First-principles data

Crystal, Space group, System, Functional, Remark, Result, experiment
Nb₃S₄, "P6₃/m, no. 176", "palladium incorporated on the niobium sublattice, 1/12 substitution", DFT-PBEsol, -, density of states within about 0.4 eV of the Fermi level 0.406 states/eV per atom, -
Sc5Co2Te, Fmmm, "neutral Te-on-Co antisite, 32-atom cell", DFT-HSE06, -, density of states within about 0.4 eV of the Fermi level 0.557 states/eV per atom, -
Mg3MoN4, C2/m, "(110) surface, 11.2 Å film", r2SCAN+D3(BJ), -, calculated smallest direct gap 2.007 eV, -
NbW2Mo, Fm-3m, "(110) surface, 9.0 Å film", DFT-r2SCAN, -, calculated band gap 0.0 eV, -
Y₃AlO, "R-3m, no. 166", -, DFT-r2SCAN, -, volume 21 Å³/atom, -
PbSbO2I, P21/m, "(110) surface, 11.0 Å film", DFT-HSE06, -, calculated smallest direct gap 3.296 eV, "bulk PbSbO2I (alloy, I4/mmm): band gap 2.48 eV (UV/Vis diffuse reflectance)"
TiPd₂In, "P6₃/mmc, no. 194", -, DFT-r2SCAN, -, volume 17 Å³/atom, -
ScHfRhCo, "F-43m, no. 216", -, DFT-r2SCAN, -, density of states within about 0.2 eV of the Fermi level 0.354 states/eV per atom; mean Fermi velocity 5.565 10⁵ m/s; spin polarisation near the Fermi level 66.64 %; largest spin moment on one atom 1.439 μB, -
ZrTiF₆, "R-3m, no. 166", "hafnium incorporated on the zirconium sublattice, 1/4 substitution", DFT-PBEsol, -, density of states within about 0.4 eV of the Fermi level 0.466 states/eV per atom; net spin moment of the cell 0.000 μB; largest spin moment on one atom 1.216 μB, -
HfW3Mo4N8, Pm, "O substituting for N (site 2 of 8), 1 in 16", DFT-PBEsol, -, substitution energy -1.2 eV, -
AgCu, "R-3m, no. 166", -, DFT-r2SCAN, -, volume 15 Å³/atom, -
Sc₂CrF₈, "C2/m, no. 12", "(110) face, 5.1 Å thin film", PET-OMat-S (machine-learned potential), -, surface energy 0.4 J/m2, -
Al₅N₃O₃, "Pmm2, no. 25", "phosphorus incorporated on the oxygen sublattice (2-fold site), 1/12 substitution", DFT-HSE06, doubtful: it includes the strain energy of another functional's geometry, substitution energy 6.0 eV, -
SnZnHg₂S₄, "P-42m, no. 111", -, DFT-r2SCAN, -, volume 26 Å³/atom, -
Rh₂ZnGe, "Fm-3m, no. 225", -, r2SCAN+D3(BJ)-ATM, -, density of states within about 0.2 eV of the Fermi level 0.466 states/eV per atom; mean Fermi velocity 4.274 10⁵ m/s, -
SrPSe₃, "P2₁/c, no. 14", "tellurium incorporated on the selenium sublattice (site 2 of 3), 1/24 substitution", DFT-HSE06, -, calculated widest gap near the Fermi level 3.143 eV; calculated gap between filled and empty levels 3.143 eV, -
InB3N4, P3m1, "neutral B interstitial, 32-atom cell, from the pure elements", DFT-HSE06, doubtful: it includes the strain energy of another functional's geometry, formation energy 0.4 eV, -
KBiSe₂, "R3m, no. 160", "(11-20) face, 8.4 Å thin film", DFT-PBEsol, -, surface energy 0.4 J/m2, -
MgHg₂Se₃, "Imm2, no. 44", "(010) face, 12.9 Å thin film", DFT (LDA), doubtful: it includes the strain energy of another functional's geometry, surface energy 0.3 J/m2, -
Y₃ScGa₂Se₆, "Cm, no. 8", -, MACE-MPA-0 (machine-learned potential), -, volume 25 Å³/atom, -
BaNbAs, "P4/nmm, no. 129", "neutral arsenic antisite on the niobium site, periodic cell with 24 atoms", DFT-r2SCAN, -, density of states within about 0.4 eV of the Fermi level 0.473 states/eV per atom, -
1T'-tantalum ditelluride, "C2/m, no. 12", "iodine incorporated on the tellurium sublattice (site 2 of 3), 1/18 substitution", SOGGA, doubtful: it includes the strain energy of another functional's geometry, substitution energy -0.1 eV, -
Si₃C₂Ge, "Pmn2₁, no. 31", "(100) face, 9.3 Å thin film", DFT-r2SCAN, -, calculated band gap 0.4 eV, -
Y₂CuAl₃, "P6₃/mmc, no. 194", -, BEEF-vdW, -, density of states within about 0.4 eV of the Fermi level 0.645 states/eV per atom, -